Simulation summary

AgSc₃As₂Se₂ [#115] | rMS-RPBEl | cell volume per atom 28.8 A^3/atom
W₂SiP [#99] | hybrid DFT (HSE06) | elastic modulus C13 141.9 GPa | elastic modulus C33 510.5 GPa | elastic modulus C44 193.9 GPa | VRH Poisson's ratio 0.205 | polycrystalline longitudinal sound velocity 6.359 km s⁻¹ | transverse wave speed cT in a polycrystalline solid 3.872 km s⁻¹
ordered Cd₀.₇₅Zn₀.₂₅O [#215], under biaxial strain of -1% in the (110) plane | r2SCAN+D3(BJ)-ATM | computed band gap 0.18 eV [observed: unstrained Cd0.75Zn0.25O (alloy, Fm-3m): optical gap 2.8 eV]
Pt4AlGa3Ge4 [P-43m] | AM05 | cell volume per atom 17.5 A^3/atom
MnZrF₆ [#148] | r2SCAN+rVV10 (remark: doubtful: it includes the strain energy of another functional's geometry) | formation energy per atom -3.62 eV atom⁻¹
BaSrBiI [#160] | HISS | elastic modulus C13 13.43 GPa | elastic modulus C33 27.83 GPa | elastic modulus C44 12.09 GPa | VRH Poisson's ratio 0.260 | polycrystalline longitudinal sound velocity 2.658 km s⁻¹ | transverse wave speed cT in a polycrystalline solid 1.514 km s⁻¹
Mg₆ZnO₇ [#139], under biaxial strain of +2.4% in the (110) plane | rigid-ion Morse (force field) | cell volume per atom 9.8 A^3/atom
ordered TaSi₁.₅Ge₀.₅C₂ [#160], at 6 GPa | DFT (r2SCAN) | density of states within about 0.2 eV of the Fermi energy 0.239 states/eV per atom
NiPtAg₂O₄ [#10], uniaxial strain ε = -1.5% along [010] | DFT (r2SCAN) | strain energy 2.008 meV per atom | σ (uniaxial, tension positive) -3.389 GPa
MgZnO2 [Pmn21] | DFT (r2SCAN) | lowest zone-centre optic mode frequency (negative when imaginary) 73.65 cm^-1 | κl,avg (300 K) 25.99 W/(m·K) | average lattice thermal conductivity of the isotopically pure crystal at 300 K 27.50 W/(m·K)
RbLiSO4 [F-43m] | hybrid DFT (HSE06) | formation energy per atom -2.03 eV atom⁻¹
LaAlS₂ [#11] | DFT-PBEsol | conduction-band effective mass 0.40 m0